Within GGA-PBEsol, B2 AuLu is found to have a density of 14.67 g/cc, an average nearest-neighbour interatomic distance of 3.012 angstrom, a lattice parameter a of 3.478 angstrom and a ⟨d_NN⟩ (Lu site, 8-fold coordination) of 3.012 angstrom. Experiment gives AuLu (Pm-3m) a = 3.495 Å (CsCl type, 298 K).
Within r²SCAN, LiGaO2 in I41/amd is found to have a density of 5.214 g/cc, an average nearest-neighbour interatomic distance of 1.971 angstrom, a lattice parameter a of 4.034 angstrom, a c-axis lattice parameter of 8.508 angstrom and a ⟨d_NN⟩ (Ga site, 6-fold coordination) of 2.001 angstrom. In the lab, LiGaO2 (orthorhombic, class 2mm, Pna21) shows a density of 4.19 g/cm³.
F6KMg2Rb in No. 225 was studied in GGA-PBEsol, where its density equals 3.667 g/cc, its average nearest-neighbour interatomic distance equals 2.177 angstrom, its lattice parameter a equals 8.043 angstrom, its mean K–neighbor distance (12 nearest neighbors) equals 2.844 angstrom and its mean Rb–neighbor distance (12 nearest neighbors) equals 2.844 angstrom.
Heusler AlPd2Sc in No. 225 was studied in GGA-PBEsol, where its density equals 7.538 g/cc, its average nearest-neighbour interatomic distance equals 2.731 angstrom, its lattice parameter a equals 6.307 angstrom and its ⟨d_NN⟩ (Sc site, 8-fold coordination) equals 2.731 angstrom.
wurtzite magnesium sulfide was studied in GGA-PBEsol, where its density equals 2.078 g/cc, its average nearest-neighbour interatomic distance equals 2.444 angstrom, its lattice parameter a equals 4.026 angstrom, its c-axis lattice parameter equals 6.418 angstrom and its ⟨d_NN⟩ (S site, 4-fold coordination) equals 2.446 angstrom. When MgS (cubic, Fm-3m) is measured, the density is 2.68 g/cm³ (298 K).
Within GGA-PBEsol, AgIr2Ti in No. 123 is found to have a density of 15.33 g/cc, an average nearest-neighbour interatomic distance of 2.724 angstrom, a lattice parameter a of 3.947 angstrom, a c-axis lattice parameter of 3.756 angstrom and a ⟨d_NN⟩ (Ir site, 12-fold coordination) of 2.747 angstrom.
c-boron arsenide was studied in GGA-PBEsol (remark: doubtful), where its density equals 5.232 g/cc. Experiment gives it a density of 5.22 g/cm³.
sudburyite (palladium antimonide) in No. 194 was studied in GGA-PBEsol, where its density equals 9.396 g/cc, its average nearest-neighbour interatomic distance equals 2.741 angstrom, its lattice parameter a equals 4.089 angstrom, its c-axis lattice parameter equals 5.570 angstrom and its ⟨d_NN⟩ (Pd site, 8-fold coordination) equals 2.752 angstrom. Measurements on PdSb (P63/mmc) find a density of 9.41 g/cm³ (sudburyite, calculated from X-ray cell) and a = 4.08, c = 5.59 Å (NiAs type (B8)).
Within GGA-PBEsol, fluorite cadmium fluoride is found to have a density of 6.369 g/cc, an average nearest-neighbour interatomic distance of 2.335 angstrom, a lattice parameter a of 5.393 angstrom and a ⟨d_NN⟩ (Cd site, 8-fold coordination) of 2.335 angstrom. In experiments on it, the density is 6.33 g/cm³ (298 K) and a = 5.389 Å (fluorite).
Within GGA-PBEsol, MoNTi in No. 160 is found to have a density of 7.316 g/cc, an average nearest-neighbour interatomic distance of 2.066 angstrom, a lattice parameter a of 2.963 angstrom, a c-axis lattice parameter of 14.14 angstrom and a ⟨d_NN⟩ (Ti site, 3-fold coordination) of 2.052 angstrom.
Within GGA-PBEsol, AgCuSn3 in No. 156 is found to have a density of 7.881 g/cc, an average nearest-neighbour interatomic distance of 2.758 angstrom, a lattice parameter a of 4.392 angstrom, a c-axis lattice parameter of 6.654 angstrom and a first-shell ⟨d⟩ at the Sn site of 3.116 angstrom.
dimolybdenum nitride (Mo2N) in No. 136 was studied in r²SCAN, where its density equals 9.221 g/cc, its average nearest-neighbour interatomic distance equals 2.016 angstrom, its lattice parameter a equals 5.041 angstrom, its c-axis lattice parameter equals 2.918 angstrom and its ⟨d_NN⟩ (Mo site, 3-fold coordination) equals 2.090 angstrom. When Mo2N (cubic, Fm-3m) is measured, the density is 9.46 g/cm³ (298 K).
Ir2Sb in Fm-3m was studied in GGA-PBEsol, where its density equals 15.56 g/cc, its average nearest-neighbour interatomic distance equals 2.598 angstrom, its lattice parameter a equals 6.001 angstrom and its ⟨d_NN⟩ (Sb site, 8-fold coordination) equals 2.598 angstrom.
Within r²SCAN, RuWN in P4/nmm is found to have a density of 14.31 g/cc, an average nearest-neighbour interatomic distance of 2.308 angstrom, a lattice parameter a of 2.823 angstrom, a c-axis lattice parameter of 8.702 angstrom and a first-shell ⟨d⟩ at the Ru site of 2.682 angstrom.
PdAs2 in Pa-3 was studied in GGA-PBEsol, where its density equals 7.893 g/cc, its average nearest-neighbour interatomic distance equals 2.460 angstrom, its lattice parameter a equals 5.997 angstrom and its ⟨d_NN⟩ (Pd site, 6-fold coordination) equals 2.501 angstrom. As measured, PdAs2 (Pa-3) has a density of 7.94 g/cm³ (pyrite, 298 K) and a = 5.97 Å (C2 (pyrite type)).
Within GGA-PBEsol, B8MgSc3 in No. 191 is found to have a density of 3.484 g/cc, an average nearest-neighbour interatomic distance of 2.032 angstrom, a lattice parameter a of 6.220 angstrom, a c-axis lattice parameter of 3.495 angstrom, a mean Mg–neighbor distance (12 nearest neighbors) of 2.504 angstrom and a mean Sc–neighbor distance (12 nearest neighbors) of 2.506 angstrom.
lutetium niobate (LuNbO4) in No. 141 was studied in GGA-PBEsol, where its density equals 6.599 g/cc, its average nearest-neighbour interatomic distance equals 1.903 angstrom, its lattice parameter a equals 7.135 angstrom, its c-axis lattice parameter equals 6.561 angstrom and its ⟨d_NN⟩ (Nb site, 4-fold coordination) equals 1.840 angstrom.
Within GGA-PBEsol, Nb2CN in P4/mmm is found to have a density of 8.175 g/cc, an average nearest-neighbour interatomic distance of 2.206 angstrom, a lattice parameter a of 3.119 angstrom, a c-axis lattice parameter of 4.422 angstrom and a ⟨d_NN⟩ (Nb site, 6-fold coordination) of 2.207 angstrom.
WPtSi in F-43m was studied in GGA-PBEsol, where its density equals 13.31 g/cc, its average nearest-neighbour interatomic distance equals 2.545 angstrom, its lattice parameter a equals 5.878 angstrom and its ⟨d_NN⟩ (Pt site, 8-fold coordination) equals 2.545 angstrom.
Within GGA-PBEsol, CoRuAl2 in P4/mmm is found to have a density of 7.210 g/cc, an average nearest-neighbour interatomic distance of 2.520 angstrom, a mean Ru–neighbor distance (8 nearest neighbors) of 2.520 angstrom and a mean Co–neighbor distance (8 nearest neighbors) of 2.520 angstrom.
Within GGA-PBEsol, MgSe4Zn3 in No. 121 is found to have a density of 4.774 g/cc, an average nearest-neighbour interatomic distance of 2.459 angstrom, a lattice parameter a of 5.717 angstrom, a c-axis lattice parameter of 11.41 angstrom and a ⟨d_NN⟩ (Se site, 4-fold coordination) of 2.475 angstrom.
Within GGA-PBEsol, L12 ZrIr3 in Pm-3m is found to have a density of 18.22 g/cc, an average nearest-neighbour interatomic distance of 2.781 angstrom, a lattice parameter a of 3.933 angstrom and a ⟨d_NN⟩ (Zr site, 12-fold coordination) of 2.781 angstrom. In the lab, it shows a = 3.94 Å (diffraction).
YNiSb in F-43m (+3.6% biaxial strain in the (001) plane) was studied in GGA-PBEsol, where its density equals 6.861 g/cc, its average nearest-neighbour interatomic distance equals 2.768 angstrom, its distance from nickel to the closest atom in its first coordination shell equals 2.768 angstrom, its longest Ni–X distance (X = first-shell neighbor) equals 2.768 angstrom and its ε_⊥ (normal to the (001) plane) equals -1.468 %.
Within GGA-PBEsol, L12 scandium trialuminide (ε_biax = -1.5% in the (110) plane) is found to have a density of 3.167 g/cc, an average nearest-neighbour interatomic distance of 2.836 angstrom, a distance from aluminum to the closest atom in its first coordination shell of 2.836 angstrom, a longest Al–X distance (X = first-shell neighbor) of 2.902 angstrom and an ε_⊥ (normal to the (110) plane) of 0.790 %. As measured, unstrained ScAl3 (Pm-3m) has a density of 3.032 g/cm³ (X-ray density).